First-principles data

Calculations on CaRu2GeAs (I4mm) (+1% biaxial strain in the (100) plane) with LDA yield an average DOS within approximately ±0.2 eV of the Fermi level of 0.549 states/eV per atom.

With GGA-PBEsol, we obtain for NbAu (Cmme) an average DOS within approximately ±0.2 eV of the Fermi level of 0.607 states/eV per atom, a Fermi velocity averaged over the Fermi surface of 5.323 10⁵ m/s, a G<sub>VRH</sub> of 36.85 GPa, an E<sub>Hill</sub> of 103.7 GPa, a Drude plasma energy ħω_p averaged over directions of 6.297 eV and a (ρλ)_avg over directions of 8.654 10⁻¹⁶ Ω m².

Calculations on Ni<sub>5</sub>Sn (Cmmm) with r²SCAN yield an average DOS within approximately ±0.2 eV of the Fermi level of 0.965 states/eV per atom, a spin polarization P close to the Fermi level of -60.13 % and a maximum spin magnetic moment on a single atom of 0.517 μB.

Calculations on niobium digermanide (NbGe<sub>2</sub>) (I4/mmm) with r²SCAN yield an average DOS within approximately ±0.2 eV of the Fermi level of 0.293 states/eV per atom and a Fermi velocity averaged over the Fermi surface of 7.385 10⁵ m/s.

With HSE, we obtain for LaSiAl (P6<sub>3</sub>/mmc) (on the lattice of LaGaAl) (remark: doubtful) an average DOS within approximately ±0.2 eV of the Fermi level of 0.211 states/eV per atom.

Calculations on HfTiCu (I4mm) (+3% uniaxial strain along [100], other dimensions held) with GGA-PBEsol yield an average DOS within approximately ±0.2 eV of the Fermi level of 0.619 states/eV per atom, a Fermi velocity averaged over the Fermi surface of 3.226 10⁵ m/s, a strain energy of 9.008 meV/atom and a σ (uniaxial, tension positive) of 5.735 GPa.

With HSE, we obtain for HfMnAu4 (P4/mmm) (at 16 GPa) an average DOS within approximately ±0.2 eV of the Fermi level of 0.238 states/eV per atom, a spin polarization P close to the Fermi level of 20.48 % and a maximum spin magnetic moment on a single atom of 4.398 μB.

Calculations on BaPdNiGa (R3m) with BEEF-vdW yield an average DOS within approximately ±0.2 eV of the Fermi level of 0.550 states/eV per atom and a Fermi velocity averaged over the Fermi surface of 4.322 10⁵ m/s.

Calculations on TiCuZnIn (F-43m) with GGA-PBEsol (remark: doubtful: the average over energy may be far from the value at the Fermi level itself, and can even change the other way) yield an average DOS within approximately ±0.2 eV of the Fermi level of 0.601 states/eV per atom.

Calculations on Al3 Cu3 Nb1 Ta1 (P4mm) with r2SCAN+D3(BJ)-ATM yield an average DOS within approximately ±0.2 eV of the Fermi level of 0.487 states/eV per atom.

With LDA, we obtain for SrNi2Ga3 (P6/mmm) an average DOS within approximately ±0.2 eV of the Fermi level of 0.705 states/eV per atom.

With HSE, we obtain for TaRuC (P-62m) an average DOS within approximately ±0.2 eV of the Fermi level of 0.424 states/eV per atom.

Calculations on LaPdAs<sub>2</sub> (R-3m) with LDA yield an average DOS within approximately ±0.2 eV of the Fermi level of 0.635 states/eV per atom and a Fermi velocity averaged over the Fermi surface of 3.470 10⁵ m/s.

Calculations on nickel monoaluminide (NiAl) (P3m1) with HSE yield an average DOS within approximately ±0.2 eV of the Fermi level of 0.402 states/eV per atom.

Calculations on SrMg<sub>2</sub>InSn (I4mm) with GGA-PBEsol yield an average DOS within approximately ±0.2 eV of the Fermi level of 0.263 states/eV per atom, a G<sub>VRH</sub> of 27.66 GPa, an E<sub>Hill</sub> of 67.71 GPa, an elastic constant C<sub>11</sub> of 70.61 GPa, an elastic constant C<sub>12</sub> of 23.67 GPa and an elastic constant C<sub>13</sub> of 23.27 GPa.

Calculations on W2SiGe3 (C2) (on the lattice of Ti2SiGe3) with vdW-DF3-opt2 yield an average DOS within approximately ±0.2 eV of the Fermi level of 0.394 states/eV per atom.

Calculations on ruthenium diboride (RuB<sub>2</sub>) (Pmmn) (+1% biaxial strain in the (100) plane, other dimensions held) with GGA-PBEsol yield an average DOS within approximately ±0.2 eV of the Fermi level of 0.209 states/eV per atom, a strain energy of 4.298 meV/atom and a ⟨σ<sub>∥</sub>⟩ (tension positive) of 7.684 GPa.

With GGA-PBEsol, we obtain for Mn<sub>2</sub>InB<sub>2</sub> (Cmmm) an average DOS within approximately ±0.2 eV of the Fermi level of 0.727 states/eV per atom.

Calculations on Ni2Cu2InSn (I4mm) with r²SCAN yield an average DOS within approximately ±0.2 eV of the Fermi level of 0.466 states/eV per atom.

Calculations on Cu3Ti-type Cu<sub>3</sub>Sn (-2.4% biaxial strain in the (010) plane) with GGA-PBEsol yield an average DOS within approximately ±0.2 eV of the Fermi level of 0.250 states/eV per atom, a strain energy of 8.312 meV/atom and a ⟨σ<sub>∥</sub>⟩ (tension positive) of -4.246 GPa.

Calculations on VAu4 (I4/mmm) (+3% biaxial strain in the (001) plane) with optB88-vdW yield an average DOS within approximately ±0.2 eV of the Fermi level of 0.674 states/eV per atom.

Calculations on Al<sub>5</sub>N<sub>2</sub>P<sub>2</sub>Sb (R3m) (+0.75% uniaxial strain along [11-20]) with HSE12s (remark: doubtful) yield an average DOS within approximately ±0.2 eV of the Fermi level of 0.154 states/eV per atom.

With MS-PBEl, we obtain for B19 TiAu (Pmma) (+0.5% biaxial strain in the (001) plane) an average DOS within approximately ±0.2 eV of the Fermi level of 0.788 states/eV per atom, a Fermi velocity averaged over the Fermi surface of 3.452 10⁵ m/s, a spin polarization P close to the Fermi level of 16.06 %, a maximum spin magnetic moment on a single atom of 0.835 μB, a strain energy of 0.453 meV/atom and a ⟨σ<sub>∥</sub>⟩ (tension positive) of 1.047 GPa. Experiment gives unstrained TiAu (orthorhombic Pmma) an ordered moment of 0.15 μB (for Ti, neutron diffraction).

Calculations on titanium tritelluride (TiTe<sub>3</sub>) (P4/mmm) with LDA yield an average DOS within approximately ±0.2 eV of the Fermi level of 1.088 states/eV per atom, a spin polarization P close to the Fermi level of 65.58 % and a maximum spin magnetic moment on a single atom of 2.009 μB.